Calculated properties

With MACE-MPA-0 (machine-learned potential), we obtain for VNbN2 in P-3m1 a bulk modulus B_0 of 317 GPa.
With GGA-PBEsol, we obtain for ZnSiN₂ in R-3m (cell parameters taken from ZnGeN₂) a bulk modulus B_0 of 155 GPa.
Calculations on wurtzite InP with DFT-LDA yield a bulk modulus B_0 of 71 GPa. In the lab, InP (zincblende, F-43m) shows a bulk modulus of 71.1 GPa (300 K, derived from measured elastic constants, ultrasonic wave velocity).
With rigid-ion Morse (force field), we obtain for α-PbO2-type SnO2 in Pbcn a bulk modulus B_0 of 208 GPa. When it is measured, the bulk modulus is 199 GPa (powder, X-ray diffraction in a diamond anvil cell).
With GGA-PBEsol, we obtain for PdAuSn₈ in C222 a bulk modulus B_0 of 65 GPa.
Calculations on Sn₂CGe in P-4m2 with GGA-PBEsol yield a bulk modulus B_0 of 78 GPa.
With MACE-MPA-0+D3(BJ) (machine-learned potential), we obtain for Sn₂LaTaO₆ in C2/m a bulk modulus B_0 of 91 GPa.
Calculations on TaInS2 in P-6m2 with GGA-PBE yield a bulk modulus B_0 of 54 GPa.
With PET-OMat-S (machine-learned potential), we obtain for TiTaRu₂ in P4/mmm a bulk modulus B_0 of 225 GPa.
Calculations on AuAgCu2 in P4/mmm with EAM (force field) yield a bulk modulus B_0 of 126 GPa.
Calculations on ScPb₂SbO₆ in P4/mmm with MACE-MPA-0 (machine-learned potential) yield a bulk modulus B_0 of 142 GPa.
With r²SCAN, we obtain for Li₆CdCl₈ in Fm-3m a bulk modulus B_0 of 31 GPa.